Simulation summary

compound & space group & system & method & remark & result & observed \\
\hline
CdHg₂Zn₂S₅ (cadmium mercury zinc sulfide) & R3m & - & PET-MAD-S 1.6 (machine-learned potential) & - & E_form -0.6 eV per atom & - \\
3R-molybdenum(IV) sulfide & - & - & rev-vdW-DF2 & - & average volume per atom 18 Å³/atom & volume 17.68 Å³/atom (diffraction) \\
intermetallic Y₂Co₂Ga & Immm & - & hybrid DFT (HSE06) & - & DOS near EF (about ±0.4 eV) 0.457 states/eV per atom & - \\
Na₂PbI₄ (sodium lead iodide) & Cmmm & - & DFT (PBEsol) & - & calculated smallest direct gap 2.950 eV & - \\
intermetallic TiCuCoAl & F4̄3m & - & hybrid DFT (HSE06) & doubtful: a missing or small moment may come from starting with too little spin, or none & lowest zone-center optical phonon frequency (negative if imaginary) 100.8 cm^-1 & - \\
V₃As (vanadium arsenide) & Pm3̄n & lattice fixed to that of V₃P & DFT (r2SCAN) & without LO-TO splitting & highest phonon wavenumber at q = 0 (without LO–TO splitting) 344 cm^-1 & - \\
antifluorite dimagnesium carbide & - & +0.75% (110) biaxial strain & DFT (r2SCAN) & - & average volume per atom 13 Å³/atom & - \\
Sr₂N₂H & C2/c & - & PET-OMat-S (machine-learned potential) & - & E_form -0.6 eV per atom & - \\
GaAl₄As₄Sb & I4̄m2 & - & DFT (PBEsol) & - & calculated smallest direct gap 0.831 eV & - \\
calcium trisulfide & Aea2 & -0.75% (001) biaxial strain & vdW-DF2 & - & strain energy 0.510 meV per atom; average in-plane stress (tensile positive) -0.461 GPa & - \\
Sc3S2 & R-3m & -1.2% uniaxial strain along [0001] & SevenNet-l3i5 (machine-learned potential) & - & strain energy 0.786 meV per atom; uniaxial normal stress (compression negative) -1.076 GPa & - \\
stannite Cu₂ZnGeTe₄ & - & - & PET-MAD-S 1.6 (machine-learned potential) & - & average volume per atom 27 Å³/atom & - \\
AlIn3N4 & P-43m & - & revM06 & - & calculated electronic band gap 3.2 eV & - \\
hcp Ru & P63/mmc & -1.5% uniaxial strain along [0001] & DFT (r2SCAN) & without LO-TO splitting & highest phonon wavenumber at q = 0 (without LO–TO splitting) 279 cm^-1 & - \\
ZnHgS₂ (zinc mercury sulfide) & P3m1 & lattice fixed to that of ZnHgSe₂ & hybrid DFT (HSE06) & - & lowest zone-center optical phonon frequency (negative if imaginary) 28.80 cm^-1 & - \\
W₂P₃ (tungsten phosphide) & P6̄m2 & - & r2SCAN+SOC & - & DOS near EF (about ±0.2 eV) 0.223 states/eV per atom & - \\
Si₃O₄ & Pbam & - & DFT (r2SCAN) & - & ρ 3.522 g cm⁻³; mean nearest-neighbor separation 1.765 Å; unit-cell edge length a 6.837 Å; lattice parameter b 7.869 Å; c lattice constant 2.599 Å; mean bond length between the Si site and its 6 nearest neighbours 2.041 Å & - \\
intermetallic Au₃Cu & Pmm2 & - & r2SCAN+rVV10+SOC & - & DOS near EF (about ±0.2 eV) 0.314 states/eV per atom; mean Fermi velocity ⟨vF⟩ 10.53 10⁵ m/s & - \\
PbGe₂SSe₂ & P3̄m1 & - & hybrid DFT (HSE06) & - & calculated smallest direct gap 0.276 eV & - \\
RbKNaAs (rubidium potassium sodium arsenide) & P6₃mc & - & hybrid DFT (HSE06) & - & ρ 2.668 g cm⁻³; mean nearest-neighbor separation 3.333 Å; unit-cell edge length a 5.383 Å; c lattice constant 11.04 Å; mean bond length between the As site and its 3 nearest neighbours 3.108 Å & - \\
Sc₃AlN₄ (scandium aluminum nitride) & I4/mmm & - & hybrid DFT (HSE06) & - & average volume per atom 11 Å³/atom & - \\
intermetallic Ba₃CaAg₄Sn₄ & C2 & - & MACE-MPA-0 (machine-learned potential) & - & average volume per atom 29 Å³/atom & - \\
BeZn₃Se₂STe & Cm & - & PET-MAD-S 1.6 (machine-learned potential) & - & bulk elastic modulus 62 GPa & - \\
intermetallic BaMg₂PtAu & I4mm & - & optB88-vdW & - & E_form -0.8 eV per atom & - \\
L12 TaCo₃ & - & +0.75% (001) biaxial strain & EAM (force field) & - & lowest zone-center optical phonon frequency (negative if imaginary) 154.7 cm^-1 & - \\
LaScO3 & R3c & - & r2SCAN+D3(BJ) & - & E_form -3.9 eV per atom & - \\
InAl₂P₂As & P3m1 & - & TASK & - & directionally averaged hole effective mass (harmonic mean) 0.297 m_0 & - \\
TiZrGe (titanium zirconium germanide) & I4/mmm & - & MACE-MPA-0 (machine-learned potential) & - & average volume per atom 18 Å³/atom & - \\
Hf₃CN & R3m & - & DFT-LDA & - & E_form -1.3 eV per atom & - \\
IrAgTe4 & P2/m & at 1 GPa & hybrid DFT (HSE06) & - & DOS near EF (about ±0.2 eV) 0.204 states/eV per atom & - \\
FrCs₃I₄ (francium cesium iodide) & Cmmm & - & PET-MAD-S 1.6 (machine-learned potential) & - & E_form -1.9 eV per atom & - \\
SrAu₂SiSSe₃ & P1 & - & DD-RSH-CAM+SOC & - & calculated electronic band gap 2.2 eV & - \\